First-principles data

## orthorhombic Al2CdP4Si (space group Cmc21)
DFT-HSE06 results
calculated least direct gap: 1.80 eV
calculated band gap with spin-orbit coupling: 1.75 eV

## orthorhombic GeO6Ti2 (space group Fddd)
DFT-HSE06 results
calculated least direct gap: 4.15 eV
density: 4.41 g/cm³
energy above competing phases: 39 meV/atom

## RbHgF3 (space group P63cm)
DFT-HSE06 results
calculated least direct gap: 4.11 eV
density: 5.30 g/cm³
energy above competing phases: -19 meV/atom

## orthorhombic AgBi5O18Ta4 (space group Pmc21)
DFT-HSE06 results
calculated least direct gap: 2.90 eV
calculated band gap with spin-orbit coupling: 2.81 eV
density: 9.20 g/cm³
energy above competing phases: 34 meV/atom

## rhombohedral Ba3O9W2 (space group R-3c)
DFT-HSE06 results
calculated least direct gap: 5.07 eV
calculated band gap with spin-orbit coupling: 4.97 eV

## tetragonal Cu2Li2N2Sr (space group P4/mbm)
DFT-HSE06 results
calculated least direct gap: 0.49 eV

## AcAlN2 (space group P21/c)
DFT-HSE06 results
calculated least direct gap: 3.55 eV
calculated band gap with spin-orbit coupling: 3.52 eV

## hexagonal Mg2O3Ti (space group P-6m2)
r²SCANh results
calculated least direct gap: 2.25 eV
density: 4.31 g/cm³
energy above competing phases: 86 meV/atom

## LiSrGaAl2N4 (space group P-1)
DFT-HSE06 results
calculated least direct gap: 4.33 eV
calculated band gap with spin-orbit coupling: 4.15 eV

## trigonal LaNb7O19 (space group P321)
DFT-HSE06 results
calculated least direct gap: 3.79 eV

## (CO2)3(BCl3) (space group R3)
DFT-HSE06 results
calculated least direct gap: 6.39 eV

## cubic BaZrO3 (space group Pm-3m)
DFT-HSE06 results
calculated least direct gap: 4.99 eV
density: 6.23 g/cm³
energy above competing phases: -48 meV/atom
measured: smallest direct gap 4.89 eV (cubic perovskite, UV-visible transmittance), density 6.26 g/cm³ (cubic, theoretical (X-ray) density)

## monoclinic Ga2O5Si (space group P21/m)
DFT-HSE06 results
calculated least direct gap: 5.71 eV
density: 4.30 g/cm³

## cubic CrCuF6K2 (space group Fm-3m)
DFT-HSE06 results
calculated least direct gap: 3.25 eV
density: 3.61 g/cm³
energy above competing phases: 50 meV/atom

## monoclinic Mg2MoO5 (space group C2/m)
DFT-HSE06 results
calculated least direct gap: 4.36 eV

## triclinic Cr2LiMo3O12 (space group P-1)
DFT-HSE06 results
calculated least direct gap: 1.91 eV
density: 3.77 g/cm³
energy above competing phases: 44 meV/atom